Task: estimate the SCAN result for rhombohedral PbCdSTe (R3m).
Answer: conduction-band effective mass 0.19 mₑ

Task: estimate the DFT (PBE) result for hexagonal lanthanum gold tin arsenide La2Au2SnAs (P-6m2) (-2% biaxial strain in the (0001) plane).
Answer: a-axis length 4.577 Å, unit-cell parameter c 8.396 Å, mass density 9.433 g/cm³, average nearest-neighbour interatomic distance 2.877 Å, shortest As nearest-neighbour distance 2.643 Å and longest As–X distance (X = first-shell neighbor) 2.643 Å

Task: estimate the DFT (PBE) result for GeSi2O6 (C2) (-0.75% biaxial strain in the (001) plane).
Answer: a-axis length 8.741 Å, b-axis lattice constant 4.968 Å, unit-cell parameter c 5.591 Å, mass density 3.075 g/cm³, average nearest-neighbour interatomic distance 1.644 Å and shortest Si nearest-neighbour distance 1.627 Å

Task: estimate the DFT (PBEsol) result for SiGe7 (P3m1).
Answer: atomic volume 22.5 Å3/atom

Task: estimate the DFT (PBEsol) result for a two-dimensional crystal of MoSSe (remark: doubtful).
Answer: work function Φ 4.48 eV

Q: What does optB86b-vdW give for tetragonal intermetallic GaCu2Zn (P4/mmm)?
A: The atomic volume is 13.1 Å3/atom.

Q: What does DFT (PBE) give for tetragonal niobium nickel silicide NbNiSi (P4/nmm)?
A: The density of states within about 0.4 eV of the Fermi energy is 0.778 states/eV per atom and the energy relative to the F-43m ordering is 314.8 meV atom⁻¹.

Q: What does PET-MAD-S 1.6 (machine-learned potential) give for corundum-type indium oxide (R-3c) (+3% shear strain between [1-100] and [0001])?
A: The strain energy is 2.377 meV atom⁻¹ and the shear stress τ is 1.988 GPa.

Q: What does revPBE+D3 give for trigonal Hg6S3Te2Se (P31m)?
A: The atomic volume is 28.1 Å3/atom.

Q: What does DFT (PBEsol) give for rhombohedral sodium cadmium phosphide NaCd4P3 (R-3m)?
A: The formation energy per atom is -0.15 eV/atom.

Task: estimate the GW (G0W0@PBE) result for B20 iron monosilicide (-4.5% uniaxial strain along [111], other dimensions held) (remark: doubtful: the gap is so narrow that the bands may be crossed or inverted).
Answer: theoretical minimum direct band gap 0.103 eV
Experiment gives unstrained FeSi (P213) a smallest direct gap of 0.08 eV (single crystal, 4.2 K, infrared reflectivity and THz spectroscopy).

Q: What does DFT-LDA give for indium phosphide?
A: The bulk modulus B0 is 73 GPa.
Experimentally, InP (F-43m) has a bulk modulus of 71 GPa (from measured elastic constants).

Task: estimate the DFT-LDA result for tetragonal intermetallic Fe2IrPd (P4/mmm) (remark: not the ground state).
Answer: theoretical bandgap energy 0.00 eV

Task: estimate the GFN1-xTB (tight binding) result for trigonal PbSi7C8 (P3m1) (-0.75% uniaxial strain along [0001]).
Answer: atomic volume 11.9 Å3/atom

Task: estimate the GW (G0W0@PBEsol) result for zinc-blende gallium nitride (+1% biaxial strain in the (110) plane).
Answer: theoretical bandgap energy 2.72 eV
Experimentally, unstrained GaN (zincblende, F-43m) has a band gap of 3.24 eV (300 K, direct).

Q: What does DFT (PBE) give for rhombohedral ordered In0.25Al0.75As (R3m) (+1.6% biaxial strain in the (0001) plane, other dimensions held)?
A: The conduction-band effective mass is 0.06 mₑ.